Calculated properties

Within r2SCAN meta-GGA, Sm2Te3 (space group Pnma) is found to have a bulk modulus of 54 GPa.
Within vdW-DF3-opt2, DyHO (space group #166) is found to have a formation energy of -2.43 eV per atom.
Within r2SCAN meta-GGA, Pt3Si4 (space group #12) is found to have a volume of 16.0 Å³ per atom.
A (210) slab of coldwellite (Ag2Pd3S) was studied in r2SCAN meta-GGA, where its surface energy equals 0.97 J/m².
Within r²SCAN+rVV10, the (110) surface of ScSbO4 (space group Pbcn) is found to have a surface energy of 1.20 J/m².
Li6Nb2O7 (space group C2/c) was studied in HSE06 hybrid DFT, where its magnetic moment equals 0.00 μB per atom.
Within r2SCAN meta-GGA, TiWP2 (space group Imm2) is found to have a magnetic moment of 0.00 μB per atom.
a (11-2)-oriented Ba2SiTe4 surface (space group #11) was studied in r²SCAN+rVV10, where its surface energy equals 0.41 J/m².
Within a hydrogen-like model (on r²SCAN+rVV10's band mass), a substitutional Ba impurity at the Cs site in Cl2Cs4Se (space group #141) (remark: a hydrogen-like estimate) is found to have a defect's deepest level by HSE06, from the nearer band edge of 0.16 eV and a dopant donor level below the conduction-band bottom, by HSE06 of 0.16 eV.
Within r2SCAN meta-GGA, Ge2Ru2Y (space group #139) is found to have a formation energy of -0.70 eV per atom.
Within HSE06 hybrid DFT, H2Mg (space group #61) is found to have a calculated band gap of 2.98 eV.
Within r2SCAN meta-GGA, a (001)-oriented AlB4Sc3 surface (space group #47) is found to have a surface energy of 1.57 J/m².
Within the study of a defect (r²SCAN, against HSE06's band edges), interstitial Cu in BiO19Ta7 (space group #188) is found to have a defect's formation energy in mid-gap, under the growth that favours it of 0.48 eV and an interstitial's formation energy in mid-gap, from its element of 0.48 eV.
Within r²SCAN+rVV10, AgSn2As3 (space group Imm2) (no spin) is found to have a volume of 27.4 Å³ per atom.
Within r²SCAN+rVV10, the (10-14) surface of Y2C electride (space group R-3m) is found to have a work function of 2.83 eV. In the lab, Y2C (R-3m) shows a work function of 2.9 eV (polycrystal, photoelectron spectroscopy).
Within r2SCAN meta-GGA, CuLi3O3 (space group #136) is found to have a volume of 9.5 Å³ per atom.